First-principles data

δ-yttrium dihydride (Fm-3m) was studied in DFT (r2SCAN), where its volume per atom equals 12 Å³/atom. When YH2 (Fm-3m) is measured, the volume is 12.02 Å³/atom (diffraction).